A (010)-oriented surface of Sr3RuC4 [C2/m] (9.4 Å thin film) was studied in HSE06 (remark: doubtful: it includes the strain energy of another functional's geometry), where its γ_surf equals 1.1 J m-2.
A tin dopant on a gallium site (SnGa) in GaAl5 [P-6m2] (1-in-4 replacement) was studied in LDA, where its mean density of states in a window of roughly ±0.4 eV centred on EF equals 0.405 states/eV per atom.
Within WC, CsNa2TaSe2S2 [Fmm2] (remark: doubtful: it includes the strain energy of another functional's geometry) is found to have a formation enthalpy of -1.1 eV/atom.
Within LDA, the (11-20) surface of BaAgSi [P63/mmc] (8.7 Å film) (remark: doubtful: it includes the strain energy of another functional's geometry) is found to have a γ_surf of 1.0 J m-2.
CuC2NH2Br [P-1] was studied in HISS, where its computed bandgap equals 2.7 eV.
Within r2SCAN+D3(BJ), BiSb7S12 [Pm] is found to have a formation enthalpy of -0.4 eV/atom.
Within PBEsol, a vanadium dopant on a titanium site in wurtzite-derived ZnTiN2 (1-in-8 replacement) is found to have a cell spin magnetic moment of 1 μB and a highest spin moment of any atom of 0.599 μB.
Mg9In2Sn [P4/mmm] was studied in r2SCAN+D3(BJ), where its mean density of states in a window of roughly ±0.4 eV centred on EF equals 0.371 states/eV per atom.
NaGeSb [P63mc] was studied in PBEsol, where its computed bandgap equals 0.0 eV.
A neutral missing arsenic atom (VAs) in Ga2PAs [P21/m] (supercell size: 32 atoms) was studied in HSE06, where its computed widest gap in the density of states around EF equals 0.480 eV and its computed occupied-unoccupied gap equals 0.000 eV. As measured, undoped GaP0.5As0.5 (alloy, F-43m) has a band gap of 2.05 eV.
A molybdenum dopant on a silicon site (MoSi) in wurtzite-derived ZnSiN2 (1-in-8 replacement) was studied in PBEsol, where its cell spin magnetic moment equals 2 μB and its highest spin moment of any atom equals 1.035 μB.
Within r2SCAN+SOC, AuCuIn [I4/mmm] is found to have a mean density of states in a window of roughly ±0.2 eV centred on EF of 0.311 states/eV per atom.
Within PBEsol, a niobium dopant on a molybdenum site (NbMo) in TiMoC2 [R-3m] (1-in-7 replacement) is found to have a substitutional energy of -1.1 eV.
A film, in (001) orientation, of MoPt6Ni5 (approximately 11 Å in thickness, {110}-oriented with respect to the parent tetragonal axes) was studied in r²SCAN (remark: doubtful), where its electron work function equals 5.1 eV.
Within r²SCAN, a nickel dopant on a platinum site (Ni_{Pt}) in VWRhPt [Pmmm] (1-in-8 replacement) is found to have a length of lattice vector a of 3.790 Å, a unit cell dimension b of 3.828 Å, a c lattice constant of 3.905 Å, an average bond length at the dopant site (12 nearest neighbors) of 2.681 Å and a per-atom volume change ΔV/V0 of -0.890 %.
A (110)-oriented surface of C1b MnRhSb (8.5 Å thin film) was studied in vdW-DF2, where its electron work function equals 4.8 eV.
Within r2SCAN+rVV10, an iron dopant on a manganese site (FeMn) in a sheet of Mn2NiO8 (1-in-6 replacement) is found to have a cell spin magnetic moment of 7 μB and a highest spin moment of any atom of 1.407 μB.
Within SevenNet-0+D3(BJ) (machine-learned potential), a neutral strontium-on-lead antisite defect (SrPb) in Sr4PbO5 [I4] (40-atom supercell, referenced to the pure elements) is found to have an energy of formation of -3.5 eV.
The (001) surface of Nb2VC2 [C2/m] (11.0 Å film) was studied in v2-sregTM, where its mean density of states in a window of roughly ±0.2 eV centred on EF equals 0.642 states/eV per atom.
Within GW (G0W0 from r2SCAN), a tellurium dopant on a niobium site (TeNb) in tetragonal YNbO4 (x_Te = 25%) (remark: doubtful: a reported test of magnetic order or of stability may not show what is said of it) is found to have a computed widest gap in the density of states around EF of 2.105 eV and a computed occupied-unoccupied gap of 1.782 eV. Experiment gives YNbO4 (C2/c) an optical gap of 4.4 eV (at an unstated temperature, from Tauc plots of transmittance, on a single crystal).
Within LDA, a tantalum dopant on a niobium site (TaNb) in Ti4NbAl11 [P4mm] (1-in-4 replacement) (remark: doubtful: it includes the strain energy of another functional's geometry) is found to have a substitutional energy of 0.2 eV.
Within PET-MAD-S 1.6 (machine-learned potential), Ba3Sr3BiSb2Cl3 [Cm] is found to have a vt (polycrystal) of 1.558 km s⁻¹ and a Debye temperature (elastic) of 153.8 K.
Ca3Ir4Sn4 [I-42m] was studied in rev-vdW-DF2, where its mean density of states in a window of roughly ±0.4 eV centred on EF equals 0.462 states/eV per atom.
Within HSE06, a (010)-oriented surface of InSb2Se [P-1] (7.0 Å thin film) is found to have a γ_surf of 0.0 J m-2.